Formula	Symmetry	Functional	Heat of formation [eV atom⁻¹]	measured
bismuth aluminum oxide BiAlO3	Amm2, orthorhombic	r²SCAN	-2.27	-
TiOF2	Cmcm, orthorhombic	r2SCAN+rVV10	-3.55	-
CsZrO2F	P4/mmm, tetragonal	r²SCAN	-3.17	-
SrPbBrCl3	Pmn21, orthorhombic	r2SCAN+rVV10	-2.07	-
barium lead selenide Ba3PbSe4	Pm-3m, cubic	r2SCAN+rVV10	-1.94	-
Sr3GeNb2O10	Cmcm, orthorhombic	r²SCAN	-2.96	-
Li2BaGeSe4	I-42m, tetragonal	HSE06	-1.30	-
thorium rhenium nitride ThReN3	R-3c, rhombohedral	r2SCAN+rVV10	-1.09	-
lead platinum selenide Pb3Pt7Se12	Cm, monoclinic	HSE06	-0.51	-
strontium beryllium fluoride SrBeF4	P21/c, monoclinic	r²SCAN	-3.92	-
SbF3	Pnma, orthorhombic	r2SCAN+D3	-2.48	SbF3 (orthorhombic, Ama2): formation enthalpy = -915.5 kJ/mol, or -2.372 eV/atom (298 K)
CuSbTe2	P3m1, trigonal	HSE06	-0.13	-
Ti-Ir-Cu-Sn compound Ti2IrCuSn2	I-42d, tetragonal	r²SCAN	-0.54	-
Pt3AgGaGe	P-6m2	r²SCAN	-0.36	-
bismuth palladium niobium oxide BiPdNbO5	Pm, monoclinic	r2SCAN+rVV10	-1.77	-
matlockite-type CaHCl	-	r²SCAN	-1.75	formation enthalpy = -504.2 kJ/mol (at 298 K)
CsRbAu2	R-3m	r2SCAN+rVV10	-0.18	-
Zr-Pt-Cu compound Zr4PtCu	I422, tetragonal	r²SCAN	-0.48	-
DyCu2S2I	P-3m1	r²SCAN	-1.02	-
Na3BO3	Cmc21, orthorhombic	PBEsol	-1.99	-
MoTcCH	P3m1, trigonal	r²SCAN	0.17	-
La-Au-Tl compound LaAu2Tl	Fm-3m, cubic	PBE	-0.61	-
Br2ClF	P21/m, monoclinic	r2SCAN+rVV10	-0.32	-
AgGe2SbTe4	R-3m, rhombohedral	r2SCAN+rVV10	-0.05	-